Simulation summary

Q: What does DFT (PBEsol) give for Au on the Mo site in gamma-MoC (substituted fraction x = 1/18)?
A: The substitution energy is 5.0 eV.

Q: What does PET-MAD-S 1.6 (machine-learned potential) give for a neutral Cd interstitial in Cs2CaCd2Te4 (C2/m) (36-atom cell, from the pure elements)?
A: The formation energy is 1.4 eV.

Q: What does r2SCAN+D3(BJ) give for Ge on the C site in Ti2GaC MAX phase (P6_3/mmc) (substituted fraction x = 1/8)?
A: The density of states within about 0.4 eV of the Fermi level is 0.392 states/eV per atom.

Q: What does DFT (r2SCAN) give for In on the Ir site in Ir-Co-Ag-Cu compound IrCo3Ag3Cu (P-4m2) (substituted fraction x = 1/4) (remark: doubtful: it includes the strain energy of another functional's geometry)?
A: The substitution energy is -1.0 eV.

Q: What does WC give for the (11-20) face of Ru-Co-Ni compound RuCoNi2 (P-6m2) (film thickness 6.4 Å)?
A: The density of states within about 0.2 eV of the Fermi level is 1.507 states/eV per atom, the spin polarisation near the Fermi level is -44.07 % and the largest spin moment on one atom is 1.913 μB.

Q: What does DFT (PBEsol) give for the Pb2CdSeTe2(010) surface (Imm2) (film thickness 12.4 Å)?
A: The electron affinity is 4.2 eV.

Task: estimate the DFT (PBEsol) result for the Ru-Cu compound RuCu5 (C2/m).
Answer: volume 12 Å³ per atom

Q: What does DFT (PBEsol) give for the (11-20) surface of VO (R-3m) (7.9 Å film) (remark: doubtful)?
A: The work function is 3.4 eV.

Q: What does TM give for Ta8CdRh23 (P4/mmm)?
A: The density of states within about 0.4 eV of the Fermi level is 0.594 states/eV per atom.

Task: estimate the PET-OMat-S (machine-learned potential) result for the V-Cr-Co compound V2CrCo (P4/mmm).
Answer: volume 12 Å³ per atom

Task: estimate the DFT (PBEsol) result for the (100) face of Ba-Au-Sn compound BaAuSn3 (I4mm) (film thickness 7.5 Å).
Answer: surface energy 0.6 J/m²

Q: What does DFT (r2SCAN) give for Nb on the Zn site in cubic spinel ZnGa2O4 (substituted fraction x = 1/4)?
A: The lattice constant a is 8.441 Å, the mean distance from the doped site to its 4 nearest neighbours is 2.046 Å and the change in volume per atom is 4.130 %.

Q: What does DFT (PBEsol) give for the (110) face of Ti-Ru-Rh compound Ti2RuRh (Fm-3m) (film thickness 4.3 Å)?
A: The work function is 4.3 eV.

Q: What does DFT (r2SCAN) give for the gamma-MnO2(001) surface (C2/m) (film thickness 19.6 Å) (remark: not the ground state)?
A: The electron affinity is 7.0 eV.
Measurements on MnO2 (β, P42/mnm) find an electron affinity of 5.29 eV (pyrolytic, high vacuum after heat treatment).

Task: estimate the hybrid DFT (HSE06) result for the (101) surface of Rb4SSe (P4/mmm) (18.0 Å film).
Answer: computed band gap 2.6 eV

Q: What does HSE03 give for a (111) film of EuPd3 (about 7 Å thick)?
A: The magnetic moment is 1.7 μB per atom.

Task: estimate the DFT (PBEsol) result for the (11-20) face of titanium tantalum aluminum nitride (TiTaAlN) (P-6m2) (film thickness 7.5 Å).
Answer: surface energy 2.5 J/m²

Q: What does MACE-MPA-0 (machine-learned potential) give for the (110) surface of TaPt2 (I4/mmm) (11.9 Å film)?
A: The surface energy is 1.8 J/m².

Q: What does DFT (r2SCAN) give for a neutral Ga monovacancy (next to 4 P) in Ga3Al3P4As2 (Pm) (simulation box of 24 atoms) (remark: doubtful: a missing or small moment may come from starting with too little spin, or none)?
A: The computed widest gap near the Fermi level is 1.486 eV.

Q: What does hybrid DFT (HSE06) give for SrMg5Se2S4 (C2)?
A: The mean distance from Se to its 6 nearest neighbours is 2.764 Å and the mean distance from S to its 6 nearest neighbours is 2.701 Å.

Q: What does DFT (PBEsol) give for the Fe-Co compound Fe5Co3 (Im-3m)?
A: The volume is 11 Å³ per atom.

Task: estimate the DFT (LDA) result for Ta substituting for Te in TeO3 (R-3c) (12.5% Ta) (remark: doubtful).
Answer: net spin moment of the cell 0.189 μB and largest spin moment on one atom 0.006 μB

Q: What does BEEF-vdW give for Ga substituting for In in CaAu2In (P63/mmc) (1 in 8)?
A: The density of states within about 0.4 eV of the Fermi level is 0.433 states/eV per atom.

Q: What does DFT (PBEsol) give for Cd on the In site (site 1 of 2) in InVO4-I (substituted fraction x = 1/4)?
A: The net spin moment of the cell is 0.999 μB and the largest spin moment on one atom is 0.170 μB.

Q: What does mBJ give for aluminum zirconium oxide (Al2ZrO5) (Cmcm)?
A: The hole mass (harmonic mean over directions) is 1.450 m_e.

Task: estimate the DFT (PBEsol) result for the (100) face of gold indium silicide (Au4InSi) (P-1) (film thickness 13.4 Å).
Answer: mean distance to the nearest neighbour 2.494 Å, distance between the film's outermost nuclei 12.27 Å and shortest distance between two atoms 2.357 Å

Task: estimate the DFT (PBEsol) result for Zn substituting for Cd (site 5 of 5) in Cd8Se3Te5 (Cm) (1 in 16).
Answer: substitution energy 0.0 eV

Task: estimate the DFT (r2SCAN) result for LaVOSe2 (C2/m).
Answer: lattice constant a 11.75 Å, lattice constant b 3.891 Å and lattice constant c 8.488 Å
When LaVOSe2 (C2/m) is measured, a = 11.711, b = 3.886, c = 8.436 Å (single crystal, single-crystal X-ray diffraction, on the paper's own axes).

Task: estimate the DFT (r2SCAN) result for an atomically thin sheet of zirconium titanium telluride (ZrTi3Te8) (R-3m) (1 ML).
Answer: work function 5.0 eV

Task: estimate the PBEsol+D3 result for the Ag2CdSiS2Se2(110) surface (Fmm2) (film thickness 8.5 Å) (remark: doubtful: it includes the strain energy of another functional's geometry).
Answer: surface energy 0.9 J/m²

Task: estimate the MS1 result for neutral H in an interstitial position in Nb-Rh-Pt-Zn compound NbRhPtZn (I-4m2) (32-atom supercell, referenced to the pure elements) (remark: doubtful: it includes the strain energy of another functional's geometry).
Answer: formation energy 0.7 eV

Q: What does DFT (r2SCAN) give for the (010) face of In-Bi compound In4Bi (C2/m) (film thickness 4.7 Å)?
A: The computed band gap is 0.0 eV.